Simulation summary

Na$_{6}$Ag$_{4}$Mg$_{5}$Si$_{5}$O$_{20}$ (No. 7), ion: Mn2+ by a hybrid's calculation of manganese's light (HSE06 ΔSCF on r2SCAN+U's structure, scaled to measurement) → photon energy of Mn(II) emission 2.34 eV